Computed values

DFT (LDA) run on GeS in R3m finished: frequency of the lowest Γ-point optical mode (negative values denote imaginary frequencies) = 78.27 cm⁻¹
B3PW91 run on Al2NP in P-6m2 finished: theoretical lowest direct bandgap = 1.886 eV
PET-OMAD-S (machine-learned potential) run on AsCHf2 in R-3m (remark: without LO-TO splitting) finished: highest optical phonon frequency at Γ = 522 cm⁻¹
mBJ run on CaCd2O4Zn in Cm finished: electron band mass = 0.38 mₑ
MACE-MPA-0 (machine-learned potential) run on C3GeTa4 in P-43m finished: V/N = 16.3 Å³ per atom
HSE06@PBE run on CaSe4Y2 in P3m1, at 1.5 gigapascals finished: theoretical lowest direct bandgap = 1.554 eV
DFT (PBEsol) run on Pd2TiZn in Fm-3m finished: V/N = 14.4 Å³ per atom
DFT (r2SCAN) run on HfS4Sn in P-3m1 finished: theoretical lowest direct bandgap = 1.963 eV
PET-OMAD-S (machine-learned potential) run on Hf2N4TiZr in Cm, under biaxial strain of +3% in the (010) plane finished: V/N = 11.4 Å³ per atom
MACE-MPA-0+D3(BJ) (machine-learned potential) run on Li2O6TeTi in R3 finished: frequency of the lowest Γ-point optical mode (negative values denote imaginary frequencies) = 194.6 cm⁻¹
DFT (PBEsol) run on O4SiSn in P2, -1.5% uniaxial deformation along [100] finished: theoretical lowest direct bandgap = 2.240 eV
revPBE run on FeAl in Pm-3m, +0.8% biaxial strain in the (001) plane finished: V/N = 12.3 Å³ per atom; vs experiment: unstrained FeAl (Pm-3m): volume 12.32 Å³/atom (diffraction)
DFT (PBE) run on B2Na4O5 in C2/c, under biaxial strain of -1% in the (100) plane finished: theoretical lowest direct bandgap = 3.788 eV
HSE06@PBE run on rock-salt SrSe in Fm-3m finished: theoretical electronic band gap = 3.16 eV; vs experiment: band gap 3.81 eV (NaCl structure, 2 K, indirect, X-Gamma)
DFT (PBE) run on ISbSn2 in P3m1 finished: V/N = 41.1 Å³ per atom
HSE06@PBE run on C5Si4Sn in Cm finished: theoretical electronic band gap = 1.88 eV
DFT (PBEsol) run on wurtzite CdS, +1.5% biaxial (0001) strain at constant perpendicular cell length finished: theoretical lowest direct bandgap = 0.910 eV; vs experiment: unstrained CdS (P63mc): band gap 2.42 eV
DFT (PBEsol) run on HfO8Ti3 in Cm finished: shortest bond length from Ti to its first coordination sphere = 1.761 angstrom, first-shell Ti bond distance (max.) = 2.178 angstrom
DFT (PBEsol) run on OTi3 in P312, under biaxial strain of +2% in the (0001) plane finished: cell length a = 5.199 angstrom, c = 13.94 angstrom, D_calc = 4.873 g cm⁻³, average distance from each atom to its closest neighbor = 2.099 angstrom, shortest bond length from Ti to its first coordination sphere = 2.097 angstrom, first-shell Ti bond distance (max.) = 2.105 angstrom; vs experiment: unstrained OTi3 (P312): a = 5.142, c = 14.308 Å (cell quoted from ICSD entry 36055)
vdW-DF-cx run on Ge2Sc2Te5 in P-3m1 (remark: doubtful: it includes the strain energy of another functional's geometry) finished: formation enthalpy = -0.73 eV atom⁻¹
RPBE run on MgSiAs2 in I-42d, on the lattice of MgSiP2 finished: theoretical lowest direct bandgap = 0.890 eV; vs experiment: unstrained MgSiAs2 (I-42d): band gap 1.83 eV
DFT (PBE) run on MgAuN in F-43m finished: formation enthalpy = 0.37 eV atom⁻¹
DFT (r2SCAN) run on Ge7Si in Amm2 finished: V/N = 22.5 Å³ per atom
DFT (PBE) run on O6SnSr2Ti in P4/mmm finished: D_calc = 5.582 g cm⁻³, average distance from each atom to its closest neighbor = 2.154 angstrom, cell length a = 5.681 angstrom, c = 4.035 angstrom, average Sr-site bond length (12 nearest neighbors) = 2.845 angstrom
PBEsol+D3 run on In5GaSe5S in P3m1, +1.5% uniaxial strain along [1-100] finished: strain energy per atom = 1.007 meV/atom, longitudinal stress in uniaxial tension (+) or compression (−) = 0.908 GPa
PET-OMat-S (machine-learned potential) run on PdSi in Pm-3m finished: V/N = 14.3 Å³ per atom; vs experiment: PdSi (Pnma): volume 14.65 Å³/atom (diffraction)
optB88-vdW run on HfTe6TiV in P3m1, constrained to the HfZrVTe6 lattice finished: density of states N(E) averaged over approximately EF ± 0.2 eV = 0.534 states/eV per atom, spin polarisation of the electronic states near the Fermi level = 42.02 %, largest atomic spin magnetic moment = 1.597 Bohr magnetons
DFT (LDA) run on MoSTe, sheet (remark: doubtful) finished: E_vac − E_VBM = 4.52 eV
DFT (r2SCAN) run on K2O6SbTa in P4/mmm finished: V/N = 12.6 Å³ per atom
AM05 run on Fe3MnNi4 in P2/m, +1.5% biaxial (001) strain at constant perpendicular cell length finished: magnetic moment = 1.53 μ_B/atom
DFT (PBEsol) run on BiO3Sc in R3c, constrained to the BiFeO3 lattice finished: average distance from each atom to its closest neighbor = 2.066 angstrom, average Sc-site bond length (6 nearest neighbors) = 2.044 angstrom
DFT (PBE) run on Ta2AsP in Imm2, +1% uniaxial strain along [010] finished: density of states N(E) averaged over approximately EF ± 0.2 eV = 0.141 states/eV per atom, strain energy per atom = 0.995 meV/atom, longitudinal stress in uniaxial tension (+) or compression (−) = 2.006 GPa